At the r2SCAN+rVV10 level, Rh2CuSb (Fm-3m) (remark: the magnetic order is undecided) shows a largest atomic moment of 0.10 μB, a magnetisation of 0.04 T, a size of the spin polarisation at Fermi level of 27 % and a lead of parallel spins over the best other order of 1 meV per magnetic atom.

According to r²SCAN, Ti4NiAg (P4/mmm) (spin polarisation off) has a calculated band gap of 0.00 eV.

At the r²SCAN level, MgTi3N (Pm-3m) shows a shear modulus of 86 GPa and a Young's modulus of 216 GPa.

At the r2SCAN+rVV10 level, Sb3AsTe6 (Cm) shows a volume of 31.7 Å³/atom.

At the HSE06 level, kesterite Cu2ZnSnS4 shows a formation energy of -0.59 eV/atom. Experiment gives it a formation enthalpy of -0.6058 eV/atom.

According to HSE06, Pr3CBr5 (P-1) (remark: 4f levels left out) has a calculated least direct gap of 0.93 eV and a calculated band gap with spin-orbit coupling of 0.87 eV.

At the r2SCAN+rVV10 level, BiIn3S4 (Cc) shows a formation energy of -0.54 eV/atom.

According to HSE06, CuGa3P2Se2 (P-4m2) has a calculated least direct gap of 1.57 eV.

At the HSE06, as a correction to r2SCAN+rVV10 level, the (100) facet of Ba7SrTi8O24 (I4mm) (remark: about 1.1 eV more on a face of like energy) shows an ionisation energy by HSE06 of 6.23 eV and an electron affinity by HSE06 at the most stable face of 2.91 eV.

According to r2SCAN+rVV10, Mg3ZnTe4 (P-43m) has an energy of the cheapest swap of two unlike atoms of -0.05 eV.

According to r²SCAN, the (010) facet of PrSnGe (Cmcm) (remark: on the Pr side of (010), next to Ge and Pr) has a barrier to splitting gaseous N2 in r2SCAN of 1.62 eV, a barrier to splitting adsorbed N2 in r2SCAN of 2.26 eV, a transition-state energy for splitting N2 in r2SCAN of 1.620 eV and an energy of N2's fragments side by side in r2SCAN of 0.54 eV.

According to r²SCAN, Ba12La8Ti8Nb7SbO60 (P3m1) has a formation energy of -3.33 eV/atom.

At the r2SCAN+D4 level, HfGeTe4 (Cmc21) shows a magnetic moment of 0.00 μB/atom.

At the r²SCAN level, Y3CuGe3 (Imm2) shows a magnetic moment of 0.09 μB/atom.

According to r2SCAN+rVV10, BiSb3Se6 (P21/m) has a density of 6.23 g/cm³, an energy above competing phases of 4 meV/atom and a cohesive energy of 3.04 eV/atom.

According to r²SCAN, kesterite Cu2ZnSiTe4 has a volume of 26.6 Å³/atom.

According to r2SCAN+U+rVV10, Ti4NbO8 (Cm) (remark: the magnetic order is undecided) has a magnetic moment of 0.08 μB/atom.

At the r²SCAN level, Mg4ZnSe5 (Cmc21) shows a binding energy of a hydrogen-like donor of 59.9 meV, an orbital radius of a hydrogen-like donor of 16.7 Å and a static permittivity that screens a point charge of 7.2.

At the r²SCAN level, the (100) facet of Th3P4-type Ce3S4 shows a surface energy of 0.74 J/m2.

According to r2SCAN+U, triclinic BiNiO3 has a magnetic moment of 0.00 μB/atom.

At the r²SCAN level, Ca2BiGaO6 (P21/c) shows a magnetic moment of 0.00 μB/atom.

According to r²SCAN, InSe (I4/mmm) has a calculated band gap of 0.00 eV. Measurements on InSe (phase not stated) find a band gap of 1.25 eV.

At the r²SCAN level, the (123) facet of Ca3Pd2Ga9 (Immm) shows a work function of 3.88 eV.

According to HSE06, Mg4Hg11VS16 (Fmm2) has a calculated band gap of 0.34 eV.

According to r2SCAN+U, Mg7CrMo16O32 (I222) has a bulk modulus of 157 GPa.

According to the study of a defect (r2SCAN, against HSE06's band edges), a Fe interstitial defect (Fe_{i}) in Cu2HgSiTeS3 (Cm) has a defect's formation energy in mid-gap, under the growth that favours it of 1.59 eV and an interstitial's formation energy in mid-gap, from its element of 1.30 eV.

At the r²SCAN level, a neutral vacant Ti site (Va_{Ti}) in TiPtSi (Pnma) shows a change of the net moment by a vacancy of 0.00 μB.

At the the study of a defect (r2SCAN, against HSE06's band edges, with one trapped carrier's self-interaction removed) level, a Na interstitial defect (Na_{i}) in monoclinic LaTaO4 shows a defect's formation energy in mid-gap, under the growth that favours it of 0.12 eV and an interstitial's formation energy in mid-gap, from its element of -0.43 eV.

At the HSE06+D3 level, γ-SnF2 (P41212) shows a calculated band gap of 4.15 eV.

At the r²SCAN level, the (011) facet of YbCl2 (Pbca) shows a surface energy of 0.42 J/m2.

According to r²SCAN, Fe3Pd4 (C2/m) has an elongation of the equilibrium shape of 1.024, a flatness of the equilibrium shape of 1, a share of the equilibrium shape on its main form of face of 29 %, a mean surface energy of the equilibrium shape of 1.75 J/m², a formation energy of a 5 nm particle of 0.088 eV per atom and a sphericity of the equilibrium shape of 0.94.

According to r2SCANh, MgZn7Ga16Ge8N32 (I-42m) has a calculated band gap of 2.94 eV.